DFT results

tetragonal Mg₂AuNi (P4/mmm) by TPSS => density of states within about 0.2 eV of the Fermi level 0.463 states/eV per atom, mean Fermi velocity 6.981 10⁵ m/s
ZrNbCu2Si4 (P4mm) by DFT (PBEsol) => density of states within about 0.2 eV of the Fermi level 0.202 states/eV per atom, shear modulus (Hill average) 108.4 GPa, Young's modulus (Hill average) 265.2 GPa, elastic constant C11 281.6 GPa, elastic constant C12 114.6 GPa, elastic constant C13 103.4 GPa
hexagonal Zr₄InSiC₂ (P6̄m2) by r2SCAN meta-GGA => density of states within about 0.2 eV of the Fermi level 0.356 states/eV per atom
NiCuAl2 (P-6m2) by HSE06 hybrid DFT => density of states within about 0.2 eV of the Fermi level 0.258 states/eV per atom, mean Fermi velocity 9.015 10⁵ m/s, shear modulus (Hill average) 65.65 GPa, Young's modulus (Hill average) 168.1 GPa, elastic constant C11 187.6 GPa, elastic constant C12 87.24 GPa
CdAl3N (Pm-3m) by DFT (PBEsol) (remark: doubtful) => density of states within about 0.2 eV of the Fermi level 0.596 states/eV per atom
tetragonal SrIr₂Si₂ (I4/mmm) by HSE06 hybrid DFT => density of states within about 0.2 eV of the Fermi level 0.206 states/eV per atom, shear modulus (Hill average) 99.62 GPa, Young's modulus (Hill average) 235.2 GPa, elastic constant C11 305.9 GPa, elastic constant C12 105.6 GPa, elastic constant C13 58.03 GPa
HfTaTi2N2 (Pm) by optB88-vdW => density of states within about 0.2 eV of the Fermi level 0.471 states/eV per atom
tetragonal IrPt (P4/mmm) by DFT-LDA => density of states within about 0.2 eV of the Fermi level 1.438 states/eV per atom
orthorhombic Ca₂Cu₂Sn (Cmmm) by DFT (PBEsol) => density of states within about 0.2 eV of the Fermi level 0.484 states/eV per atom, Drude plasma energy (mean over directions) 5.246 eV, resistivity times mean free path, ρλ (mean over directions) 13.39 10⁻¹⁶ Ω m²
trigonal Mg₃Cu₂ZnSi₂ (P3m1), in the Mg₃Ir₂ZnSi₂ lattice by rVV10 => density of states within about 0.2 eV of the Fermi level 0.321 states/eV per atom
monoclinic MgRhZn (Pm) by DFT (PBEsol) => density of states within about 0.2 eV of the Fermi level 0.328 states/eV per atom, shear modulus (Hill average) 37.24 GPa, Young's modulus (Hill average) 100.8 GPa, Drude plasma energy (mean over directions) 5.019 eV, resistivity times mean free path, ρλ (mean over directions) 13.96 10⁻¹⁶ Ω m², Poisson's ratio (Hill average) 0.353
MgYAlPb2 (P3m1) by DFT (PBEsol) => density of states within about 0.2 eV of the Fermi level 0.215 states/eV per atom
D019 Mn₃Ge, under biaxial strain of +2.4% in the (0001) plane by DFT (PBEsol) => density of states within about 0.2 eV of the Fermi level 1.242 states/eV per atom, spin polarisation near the Fermi level 43.49 %, largest spin moment on one atom 1.513 μB, energy relative to the unstrained cell 16.47 meV/atom, mean in-plane stress, positive in tension 9.306 GPa; vs experiment: unstrained Mn3Ge (hexagonal, breathing kagome, P63/mmc): ordered moment = 2.2 μB (for Mn, 10 K, polarized neutron diffraction)
orthorhombic MgSn₅ (Cmmm) by AM05 => density of states within about 0.2 eV of the Fermi level 0.459 states/eV per atom
TiCuB (Cmcm), -2.25% biaxial strain in the (001) plane by HSE06 hybrid DFT => density of states within about 0.2 eV of the Fermi level 0.266 states/eV per atom, energy relative to the unstrained cell 13.60 meV/atom, mean in-plane stress, positive in tension -9.124 GPa
rhombohedral CuNiSn₄ (R3̄m) by BEEF-vdW => density of states within about 0.2 eV of the Fermi level 0.410 states/eV per atom
tetragonal NbRhPtAg (I4̄m2) by WC => density of states within about 0.2 eV of the Fermi level 0.436 states/eV per atom, mean Fermi velocity 5.407 10⁵ m/s
tetragonal Mo₂Co (I4/mcm), in the Ta₂Co lattice by DFT (PBEsol) => density of states within about 0.2 eV of the Fermi level 1.196 states/eV per atom, Drude plasma energy (mean over directions) 3.616 eV, Drude plasma energy (in the basal plane) 3.432 eV, Drude plasma energy (along c) 3.958 eV, resistivity times mean free path, ρλ (mean over directions) 9.923 10⁻¹⁶ Ω m², resistivity times mean free path, ρλ (in the basal plane) 11.00 10⁻¹⁶ Ω m²
monoclinic NiTi (P2₁/m), under uniaxial strain of -2% in the [100] direction by HSE06 hybrid DFT => density of states within about 0.2 eV of the Fermi level 0.237 states/eV per atom, mean Fermi velocity 4.002 10⁵ m/s, energy relative to the unstrained cell 3.064 meV/atom, uniaxial stress, positive in tension -3.928 GPa
monoclinic TiTaAl₆ (C2/m) by DFT (PBEsol) => density of states within about 0.2 eV of the Fermi level 0.314 states/eV per atom, shear modulus (Hill average) 101.4 GPa, Young's modulus (Hill average) 239.4 GPa, Poisson's ratio (Hill average) 0.181, longitudinal speed of sound in a polycrystal 7.068 km/s, transverse speed of sound in a polycrystal 4.412 km/s
orthorhombic Y₂IrSi (Amm2), under uniaxial strain of +2% in the [001] direction by mBEEF => density of states within about 0.2 eV of the Fermi level 0.637 states/eV per atom, mean Fermi velocity 3.258 10⁵ m/s
tetragonal InGa₂PBi₂ (I4̄m2) by optB88-vdW => density of states within about 0.2 eV of the Fermi level 0.156 states/eV per atom
monoclinic Ag₃PdNi (P2/m), at 16 GPa by HSE12 => density of states within about 0.2 eV of the Fermi level 0.216 states/eV per atom
tetragonal LaOsSi₃ (I4mm), under biaxial strain of -2% in the (001) plane by DFT (PBEsol) => density of states within about 0.2 eV of the Fermi level 0.371 states/eV per atom, energy relative to the unstrained cell 10.02 meV/atom, mean in-plane stress, positive in tension -4.687 GPa